{"compound": "orthorhombic LaPt₂Al", "space_group": "Cmcm, orthorhombic", "method": "r2SCAN meta-GGA", "volume [Å3/atom]": 21}
{"compound": "TcP3", "space_group": "P21/m", "method": "r2SCAN meta-GGA", "volume [Å3/atom]": 15}
{"compound": "CsGdZnSe3", "space_group": "Cmcm", "method": "r2SCAN+rVV10", "volume [Å3/atom]": 30, "measured": "volume 30.14 Å³/atom (153 K, diffraction)"}
{"compound": "tetragonal ordered Mg₀.₅Zn₀.₅Pd", "space_group": "P4/mmm, tetragonal", "method": "r2SCAN meta-GGA", "volume [Å3/atom]": 15}
{"compound": "K4Cu4Sn5Sb7", "space_group": "P3m1", "system": "no spin", "method": "r2SCAN meta-GGA", "volume [Å3/atom]": 31}
{"compound": "orthorhombic Na₂CuCdF₇", "space_group": "Imma, orthorhombic", "method": "HSE06 hybrid DFT", "volume [Å3/atom]": 13}
{"compound": "cubic Ti₈W₃Rh₅", "space_group": "Pm-3m, cubic", "method": "r2SCAN meta-GGA", "volume [Å3/atom]": 15}
{"compound": "hexagonal CeRu₃Si₂", "space_group": "P6/mmm, hexagonal", "system": "non-spin-polarized", "method": "r2SCAN meta-GGA", "volume [Å3/atom]": 16}
{"compound": "SrCaSb4", "space_group": "Pm", "method": "r2SCAN meta-GGA", "volume [Å3/atom]": 31}
{"compound": "monoclinic (AsBr₃)₂(As₄O₄S₂)", "space_group": "C2, monoclinic", "method": "r2SCAN+D4", "volume [Å3/atom]": 29}
{"compound": "Ni2MnF6", "space_group": "P312", "method": "GGA-PBE", "volume [Å3/atom]": 12}
{"compound": "orthorhombic LaBC₃", "space_group": "Pbam, orthorhombic", "method": "GGA-PBE", "volume [Å3/atom]": 11}